Computed values

Q: What does r2SCAN+U give for BaFe(AsO4)2 in C2/m?
A: The shortest As–O bond length is 1.66 angstrom, the shortest Fe–O bond length is 1.82 angstrom and the shortest Ba–O bond length is 2.72 angstrom.

Task: estimate the DFT-r2SCAN result for Ge2P2S6 in Pc.
Answer: refractive index with the optical electric field at polar angle 23° from the z-axis and azimuthal angle 0° from the x-axis 2.405, refractive index n_b (E ∥ b) 2.456 and refractive index with the optical electric field at polar angle 67° from the z-axis and azimuthal angle 180° from the x-axis 2.681

Task: estimate the DFT-r2SCAN result for Ni2Hf3Si3 in Cmcm.
Answer: √⟨u_a²⟩ of Hf at 298 K 0.062 angstrom, rms vibrational amplitude of Hf in the b direction at 298 K 0.060 angstrom, u_rms,∥c(Hf, 298 K) 0.056 angstrom, √⟨u_a²⟩ of Ni at 298 K 0.068 angstrom, rms vibrational amplitude of Ni in the b direction at 298 K 0.066 angstrom and u_rms,∥c(Ni, 298 K) 0.085 angstrom

Q: What does r2SCAN+SOC give for hole carriers in In2Ag2Te3S in C2 (remark: The undoped crystal's own electrons and holes change the coefficient by 10 μV/K or more up to 10¹⁸ per cm³ at 600 K and up to 10¹⁹ at 900 K, and the second set's often at heavier doping and lower temperature too. Those values, of which some even have their sign reversed, hang on the gap, and on giving electrons and holes the same relaxation time. r2SCAN usually makes a gap too narrow. HSE06 gives these bands a gap of 0.94 eV)?
A: The Seebeck coefficient (1e+18 cm⁻³ doping, 300 K) is 415 uV/K, the Seebeck coefficient (1e+19 cm⁻³ doping, 300 K) is 237 uV/K, the Seebeck coefficient (1e+20 cm⁻³ doping, 300 K) is 117 uV/K and the Seebeck coefficient (1e+21 cm⁻³ doping, 300 K) is 41 uV/K.

Task: estimate the HSE06+SOC result for NbLi2O3 in C2/m.
Answer: intrinsic charge-carrier density (n_i, 900 K) 2e+16 cm⁻³

Task: estimate the r2SCAN+SOC result for electrons in C6H12Cl2GeSe2 in Cmc21.
Answer: Seebeck coefficient (1e+18 cm⁻³ doping, 300 K) -619 uV/K, Seebeck coefficient (1e+19 cm⁻³ doping, 300 K) -422 uV/K, Seebeck coefficient (1e+20 cm⁻³ doping, 300 K) -231 uV/K and Seebeck coefficient (1e+21 cm⁻³ doping, 300 K) -66 uV/K

Q: What does r2SCAN+rVV10 give for Ba3SbBO3 in P6_3/mmc?
A: The c_v at 298 K is 0.270 J/g·K.

Task: estimate the r2SCAN+SOC result for Hg4Ni in Im-3m (remark: The undoped crystal's own electrons and holes change the coefficient by 10 μV/K or more up to 10²¹ per cm³ at 300 K, up to 10²¹ at 600 K and up to 10²¹ at 900 K, and the second set's often at heavier doping and lower temperature too. Those values hang on the overlap, and on giving electrons and holes the same relaxation time).
Answer: S_undoped(300 K) 2 uV/K, S_undoped(600 K) 4 uV/K and S_undoped(900 K) 5 uV/K

Task: estimate the DFT-HSE06 result for the Ba 3d5/2 level in HfBa4O6 in R-3c.
Answer: binding energy with respect to the top of the valence band 773.51 eV

Q: What does r2SCAN+rVV10 give for UCuCsS3 in Cmcm?
A: The volume is 26.1 Å³/atom.
Experimentally, it has a volume of 26.11 Å³/atom (153 K, diffraction).

Q: What does DFT-r2SCAN give for Sc4SeS5 in C2/m?
A: The c_v at 298 K is 0.540 J/g·K.

Q: What does DFT-r2SCAN give for zinc chromate (ZnCrO4) in Cmcm (T/K = 600)?
A: The median free path ℓ of the phonons that carry heat is 7.6 nm, the median v_g of heat-carrying phonons is 2.9 km s⁻¹ and the median heat-carrier lifetime is 2.4 ps.

Task: estimate the DFT-r2SCAN result for AlZnAsS in R3m.
Answer: one-dimensional r.m.s. amplitude of vibration of zinc atoms at 0 K 0.048 angstrom, one-dimensional r.m.s. amplitude of vibration of aluminum atoms at 0 K 0.051 angstrom, one-dimensional r.m.s. amplitude of vibration of arsenic atoms at 0 K 0.041 angstrom and one-dimensional r.m.s. amplitude of vibration of sulfur atoms at 0 K 0.050 angstrom

Q: What does DFT-r2SCAN give for KLiSO4 in P63 (remark: signs depend on the cell's orientation)?
A: The r33^el is -0.60 pm/V, the r51^el is 0.38 pm/V, the r13^el is 0.38 pm/V and the r41^el is 0.00 pm/V.

Task: estimate the DFT-r2SCAN result for perovskite strontium cerate.
Answer: one-dimensional r.m.s. amplitude of vibration of strontium atoms at 298 K 0.094 angstrom, one-dimensional r.m.s. amplitude of vibration of cerium atoms at 298 K 0.065 angstrom and one-dimensional r.m.s. amplitude of vibration of oxygen atoms at 298 K 0.107 angstrom

Q: What does r2SCAN+SOC give for electrons in Li2TiSiO5 in P4/nmm?
A: The Seebeck coefficient (1e+18 cm⁻³ doping, 300 K) is -691 uV/K, the Seebeck coefficient (1e+19 cm⁻³ doping, 300 K) is -493 uV/K, the Seebeck coefficient (1e+20 cm⁻³ doping, 300 K) is -298 uV/K and the Seebeck coefficient (1e+21 cm⁻³ doping, 300 K) is -127 uV/K.

Task: estimate the r2SCAN+SOC result for negative charge carriers (e⁻) in tungsten diselenide (WSe2) in P-6m2 (remark: The undoped crystal's own electrons and holes change the coefficient by 10 μV/K or more up to 10¹⁸ per cm³ at 900 K, and the second set's often at heavier doping and lower temperature too. Those values hang on the gap, and on giving electrons and holes the same relaxation time. r2SCAN usually makes a gap too narrow. HSE06 gives these bands a gap of 1.46 eV).
Answer: Seebeck coefficient (1e+18 cm⁻³ doping, 900 K) -688 uV/K, Seebeck coefficient (1e+19 cm⁻³ doping, 900 K) -526 uV/K, Seebeck coefficient (1e+20 cm⁻³ doping, 900 K) -332 uV/K and Seebeck coefficient (1e+21 cm⁻³ doping, 900 K) -157 uV/K

Task: estimate the r2SCAN+rVV10 result for Ba2S3 in I4_1md.
Answer: formation energy -1.96 eV per atom

Task: estimate the DFT-r2SCAN result for Tc2KCs3O8 in C2/m (remark: has imaginary modes; without LO-TO splitting).
Answer: top zone-centre optical mode 886 cm⁻¹

Task: estimate the r2SCAN+SOC result for holes in YCuSnSeS2 in Cmcm (remark: The undoped crystal's own electrons and holes change the coefficient by 10 μV/K or more up to 10¹⁸ per cm³ at 900 K, and the second set's often at heavier doping and lower temperature too. Those values hang on the gap, and on giving electrons and holes the same relaxation time. r2SCAN usually makes a gap too narrow. HSE06 gives these bands a gap of 1.69 eV).
Answer: peak thermoelectric power factor per relaxation time at 300 K 16 ×10¹⁰ W/(m K² s), peak thermoelectric power factor per relaxation time at 600 K 28 ×10¹⁰ W/(m K² s) and peak thermoelectric power factor per relaxation time at 900 K 38 ×10¹⁰ W/(m K² s)

Q: What does DFT-r2SCAN give for ZnCdHg2S4 in I-42m?
A: The frequency of the highest polar LO mode is 302 cm⁻¹.

Task: estimate the DFT-HSE06 result for negative charge carriers (e⁻) in NdLi3Sb2 in P-3m1.
Answer: maximum PF/τ at 600 K with a Seebeck coefficient of at least 100 μV/K in magnitude 28 ×10¹⁰ W/(m K² s) and maximum PF/τ at 900 K with a Seebeck coefficient of at least 100 μV/K in magnitude 61 ×10¹⁰ W/(m K² s)

Task: estimate the HSE06+SOC result for electrons in Si in Ia-3.
Answer: Seebeck coefficient (1e+18 cm⁻³ doping, 900 K) 6 uV/K, Seebeck coefficient (1e+19 cm⁻³ doping, 900 K) -9 uV/K, Seebeck coefficient (1e+20 cm⁻³ doping, 900 K) -108 uV/K and Seebeck coefficient (1e+21 cm⁻³ doping, 900 K) -135 uV/K

Task: estimate the HSE06+SOC result for vanadium nitride (VN) in I4_1md.
Answer: intrinsic a-axis thermopower at 300 K 374 uV/K, intrinsic a-axis thermopower at 600 K 198 uV/K, intrinsic a-axis thermopower at 900 K 136 uV/K, thermopower S (undoped, c direction, 300 K) 91 uV/K, thermopower S (undoped, c direction, 600 K) 39 uV/K and thermopower S (undoped, c direction, 900 K) 35 uV/K